r²SCAN+rVV10 predicts that monoclinic Cr₃MoNbC₂ [Cm, no. 8] (+2% [001] uniaxial strain) (remark: doubtful: the average over energy may be far from the value at the Fermi level itself, and can even change the other way) has a density of electronic states g(E) within roughly 0.2 eV on either side of the Fermi level of 0.598 states/eV per atom.
PET-MAD-S 1.6 (machine-learned potential) predicts that Cu2HgGeSe2Te2 [P1] has a volume per atom of 26.0 A^3/atom.
DFT (PBEsol) gives tetragonal potassium hexachloroplatinate (K₂PtCl₆) [P4/mnc, no. 128] a density ρ of 3.516 g/cc, an average nearest-neighbor distance of 2.534 Å, a lattice constant a of 6.826 Å, a unit-cell edge length c of 9.852 Å and a first-shell ⟨d⟩ at the Cl site of 2.317 Å. When K2PtCl6 (Fm-3m) is measured, the density is 3.5 g/cm³.
SevenNet-l3i5+D3(BJ) (machine-learned potential) gives orthorhombic Mg₂Cd₃Se₄Te [Imm2, no. 44] a lowest optical-branch frequency at the BZ center (negative for an imaginary mode) of 27.11 cm^-1.
r²SCAN+D3(BJ) gives monoclinic C₇H₁₂Cl₆N₆O₆ [C2, no. 5] (remark: without LO-TO splitting) a maximum zone-center phonon frequency (no LO-TO splitting) of 3773 cm^-1.
BLYP predicts that orthorhombic MoNbB [Cmcm, no. 63] has a density of electronic states g(E) within roughly 0.2 eV on either side of the Fermi level of 0.425 states/eV per atom.
BEEF-vdW predicts that VPd3 [Pm-3m] (+3% uniaxial strain along [001]) has a volume per atom of 15.3 A^3/atom. Experiment gives unstrained VPd3 (I4/mmm) a volume of 14.34 Å³/atom (diffraction).
r2SCAN meta-GGA gives hexagonal tungsten disilicide (-1% [0001] uniaxial strain) a median of the optical transition energies of 3.229 eV, an E(ε) − E(0) of 1.541 meV atom⁻¹ and a uniaxial tensile stress (negative in compression) of -3.738 GPa.
r2SCAN meta-GGA gives tetragonal Pb₃SnK₄Br₁₂ [I4/m, no. 87] a hole conductivity effective mass (directional harmonic mean) of 0.237 mₑ.
r²SCAN+SOC gives rhombohedral tungsten disulfide (WS₂) [R3̄m, no. 166] (remark: doubtful: it includes the strain energy of another functional's geometry) a ΔEf of -0.59 eV per atom. In the lab, WS2 (P63/mmc) shows a formation enthalpy of -62 kcal/mol, or -0.896 eV/atom (298 K).
AM05 predicts that rhombohedral Pb₂GaNiO₆ [R3, no. 146] has a computed E_gap of 0.00 eV.
DFT (PBEsol) gives tetragonal Pb₄Cu₂VZr [P4mm, no. 99] a C44 of -6.04 GPa and a maximum site-projected spin moment of 2.466 μ_B.